First-principles data

When a Si atom occupying a Ge lattice site (4-fold site) in CuIr$_4$Ca$_2$Ge$_3$ (C222, #21) (1 in 9) is calculated with optB88-vdW, the density of states within about 0.4 eV of the Fermi level is 0.389 states/eV per atom.
When La$_4$Br$_5$Cl (C2/m, #12) is calculated with PBEsol, the density of states within about 0.4 eV of the Fermi level is 0.543 states/eV per atom.
We ran vdW-DF on MoWZr$_2$S$_8$ (Pm, #6) and found that its density of states within about 0.4 eV of the Fermi level is 0.566 states/eV per atom.
When neutral interstitial Si in PtY$_3$Mg$_3$Si$_2$ (P$\bar{6}$2m, #189) (27-atom cell) is calculated with sX-LDA, the density of states within about 0.4 eV of the Fermi level is 0.358 states/eV per atom.
When Pt substituting for Ni in Na2TiNi2S4 (P-1) (1 in 6) is calculated with PBEsol, the density of states within about 0.4 eV of the Fermi level is 0.542 states/eV per atom.
When an Al atom occupying a Ge lattice site (site 3 of 3) in AgPt$_3$Sr$_2$Ge$_4$ (C222, #21) (1 in 12) is calculated with HISS, the density of states within about 0.4 eV of the Fermi level is 0.347 states/eV per atom.
When a neutral Nb-site vacancy in Nb$_2$Ta$_4$HfC$_7$ (P$\bar{1}$, #2) (28-atom cell) is calculated with HSE06, the density of states within about 0.4 eV of the Fermi level is 0.202 states/eV per atom.
We ran r²SCAN+SOC on a S atom occupying a Te lattice site (site 1 of 2) in SnY$_4$PTe$_2$ (P2/m, #10) (1 in 8) and found that its density of states within about 0.4 eV of the Fermi level is 0.287 states/eV per atom.
We ran HISS on a S atom occupying a C lattice site in AlTaTiC (P$\bar{6}$m2, #187) (1 in 8) and found that its density of states within about 0.4 eV of the Fermi level is 0.282 states/eV per atom.
We ran HSE06 on a neutral Eu-site vacancy (next to 3 Cu, 6 P and 3 Zn) in Zn$_2$Cu$_2$Eu$_3$P$_4$ (P$\bar{3}$m1, #164) (33-atom cell) and found that its density of states within about 0.4 eV of the Fermi level is 0.445 states/eV per atom, its spin polarisation near the Fermi level is 80.90 %, its net spin moment of the cell is 54.74 μB and its largest spin moment on one atom is 6.865 μB.
When Bi$_4$Y$_5$Se (I4/m, #87) is calculated with WC, the density of states within about 0.4 eV of the Fermi level is 0.271 states/eV per atom.
We ran r²SCAN+rVV10 on a neutral Fe vacancy in LaMnFeSi2 (I-4m2) (25-atom cell) and found that its density of states within about 0.4 eV of the Fermi level is 0.610 states/eV per atom, its spin polarisation near the Fermi level is -27.12 %, its net spin moment of the cell is 28.05 μB and its largest spin moment on one atom is 3.607 μB.
We ran rMS-RPBEl on V2Cr3 (I4/mmm) and found that its density of states within about 0.4 eV of the Fermi level is 0.761 states/eV per atom.
When a Pd atom occupying a W lattice site in WGe$_2$ (tungsten digermanide) (I4/mmm, #139) (1 in 9) is calculated with BLYP, the density of states within about 0.4 eV of the Fermi level is 0.280 states/eV per atom.
We ran PBEsol on a Mn atom occupying a Ni lattice site (6-fold site) in Ni$_5$Sc (P6/mmm, #191) (10% Mn) and found that its density of states within about 0.4 eV of the Fermi level is 1.118 states/eV per atom, its spin polarisation near the Fermi level is -15.16 %, its net spin moment of the cell is 4.933 μB and its largest spin moment on one atom is 2.897 μB.
When a S atom occupying a P lattice site (site 1 of 2) in AlB$_3$P$_2$As$_2$ (P3m1, #156) (1 in 8) is calculated with PBEsol, the density of states within about 0.4 eV of the Fermi level is 0.233 states/eV per atom.
When a neutral Ni-on-Pt antisite in CoPtNi2 (I-4m2) (32-atom cell) is calculated with PBEsol, the density of states within about 0.4 eV of the Fermi level is 1.311 states/eV per atom, the spin polarisation near the Fermi level is -55.68 %, the net spin moment of the cell is 28.22 μB and the largest spin moment on one atom is 1.832 μB.
When a neutral Ca-site vacancy in Ni$_3$CoCa$_2$P$_4$ (P$\bar{4}$m2, #115) (40-atom cell) is calculated with HSE06, the density of states within about 0.4 eV of the Fermi level is 0.272 states/eV per atom, the spin polarisation near the Fermi level is 9.47 % and the largest spin moment on one atom is 1.919 μB.
We ran r²SCAN+D3(BJ) on a Te atom occupying a Se lattice site (site 3 of 4) in ReMo$_3$S$_4$Se$_4$ (P3m1, #156) (1 in 12) and found that its density of states within about 0.4 eV of the Fermi level is 0.352 states/eV per atom.
We ran HSE03 on Tl$_{13}$Na$_3$K$_8$ (R$\bar{3}$m, #166) (remark: doubtful: the average over energy may be far from the value at the Fermi level itself, and can even change the other way) and found that its density of states within about 0.4 eV of the Fermi level is 0.414 states/eV per atom.
We ran BEEF-vdW on Ga$_3$Ni$_2$Ca$_3$ (P2$_1$/m, #11) and found that its density of states within about 0.4 eV of the Fermi level is 0.630 states/eV per atom.
We ran r²SCAN on a Ga atom occupying a B lattice site in Fe$_3$ZrB$_2$ (P6/mmm, #191) (1 in 12) and found that its density of states within about 0.4 eV of the Fermi level is 0.649 states/eV per atom, its spin polarisation near the Fermi level is -46.45 %, its net spin moment of the cell is 20.72 μB and its largest spin moment on one atom is 1.547 μB.
When a Sb atom occupying a Ge lattice site (9-fold site) in Ni$_4$Pd$_3$Ge$_4$ (Imm2, #44) (1 in 12) is calculated with HSE06, the density of states within about 0.4 eV of the Fermi level is 0.278 states/eV per atom.
When a neutral Al-site vacancy in AlInLa (Pnma, #62) (24-atom cell) is calculated with PBEsol, the density of states within about 0.4 eV of the Fermi level is 0.740 states/eV per atom.
When a Ga atom occupying a Co lattice site in ZrCo$_2$Si$_2$ (I4/mmm, #139) (1 in 10) is calculated with HSE06, the density of states within about 0.4 eV of the Fermi level is 0.331 states/eV per atom.
When Pb substituting for Sn in Ru4Zn2SnGe (P4/mmm) (1 in 4) is calculated with r²SCAN+rVV10+SOC, the density of states within about 0.4 eV of the Fermi level is 0.882 states/eV per atom.
When an Os atom occupying a Fe lattice site (next to 4 Hf and 4 Zr) in Fe$_4$ZrHf$_3$ (P4/mmm, #123) (1 in 16) is calculated with r²SCAN, the density of states within about 0.4 eV of the Fermi level is 0.499 states/eV per atom.
We ran r²SCAN on a Nb substitutional in bcc gold (1 in 32) and found that its density of states within about 0.4 eV of the Fermi level is 0.341 states/eV per atom.
When manganese aluminum boride MAB phase (Cmmm, #65) is calculated with HSEsol, the density of states within about 0.4 eV of the Fermi level is 0.131 states/eV per atom, the spin polarisation near the Fermi level is 68.38 % and the largest spin moment on one atom is 0.622 μB. When Mn2AlB2 (Cmmm) is measured, the ordered moment is 0.71 μB (for Mn, 1.6 K, neutron powder diffraction).
We ran PBEsol on SnW$_2$Ta (Ama2, #40) and found that its density of states within about 0.4 eV of the Fermi level is 0.437 states/eV per atom and its energy of mixing from W3Sn and Ta3Sn in the Pm-3n structure is -70.35 meV/atom.
When Ni$_4$MnSc (F$\bar{4}$3m, #216) is calculated with vdW-DF2, the density of states within about 0.4 eV of the Fermi level is 0.904 states/eV per atom, the spin polarisation near the Fermi level is -29.99 % and the largest spin moment on one atom is 3.628 μB.
We ran PBEsol on CuYSi (P6$_3$/mmc, #194) and found that its density of states within about 0.4 eV of the Fermi level is 0.449 states/eV per atom.